At the rev-vdW-DF2 level, Pb4SSe2Te in Pm shows a heat of formation of -0.52 eV per atom.
At the PBEsol level, BiTiO3 in R3m shows an average volume per atom of 12.4 Å³ per atom.
At the GW (G₀W₀@PBE) level, CdI2-type HfS₂ shows a calculated minimum direct band gap of 2.801 eV.
According to PET-OMAD-S (machine-learned potential), TaMoN2 in P-3m1 (-1.6% biaxial strain in the (10-10) plane) has an average volume per atom of 10.0 Å³ per atom.
According to PBE, ZrGe2SiO8 in Imm2 (at 4 GPa) has an average electron effective mass of 0.31 m_0.
At the r2SCAN level, cubic RbPbBr₃ (at the lattice parameters of CsPbBr₃) shows a nearest-neighbor distance averaged over all atoms of 3.218 Å and a ⟨d⟩ from the Rb site to its 12 NNs of 4.203 Å.
At the LDA level, CdGeO2I2 in Pmm2 shows an average volume per atom of 21.2 Å³ per atom.
At the PBEsol level, CoNiCu in I4mm shows a N(E) within ~0.2 eV of E_F of 0.868 states/eV per atom, an average Fermi velocity of 3.262 10⁵ m/s, a spin polarization ratio near the Fermi energy of -63.49 % and a max. atomic spin moment m_s of 1.667 μ_B.
At the PET-OMat-S (machine-learned potential) level, monoclinic WP₂ (-0.8% axial strain in the [010] direction) shows an average volume per atom of 14.9 Å³ per atom. In the lab, unstrained WP2 (C2/m) shows a volume of 14.60 Å³/atom (diffraction).
At the SevenNet-l3i5 (machine-learned potential) level, LaB12Si in P4/mmm shows a heat of formation of -0.05 eV per atom.
At the r2SCAN+rVV10 level, ordered NiPS₁.₅Se₁.₅ in R3, No. 146 shows an average volume per atom of 19.9 Å³ per atom.
According to PBE0@PBE, ordered Cd₀.₅Zn₀.₅Te in P-4m2, No. 115 (+1.2% isotropic strain within the (110) plane) has a calculated bandgap energy of 2.30 eV.